Computed values

YCrOSe2 (space group C2/m) / HSE06 / calculated E_g 0.37 eV
ordered Mg0.25Cd0.75Se (space group Pmn21) / HSE06 / calculated E_g 2.10 eV
LiBaN (space group P42/mmc) / HSE06 / calculated E_g 0.30 eV
beta-magnesium silicide / QSGW / calculated E_g 0.87 eV [expt.: band gap 0.78 eV (0 K)]
monoclinic Y2O3 (space group C2/m) / r2SCAN+rVV10 / calculated E_g 4.57 eV [expt.: Y2O3 (Ia-3): optical gap 5.61 eV (polycrystal, Tauc analysis of the UV absorption edge)]
Sc5MgAl3 (space group P63/mcm) / r²SCAN / calculated E_g 0.00 eV
Bi17Sc6O33(BO3) (space group P1) / r2SCANh / calculated E_g 3.47 eV
cubic perovskite strontium hafnate / HSE06 / calculated E_g 5.36 eV [expt.: band gap 6.1 eV (cubic perovskite)]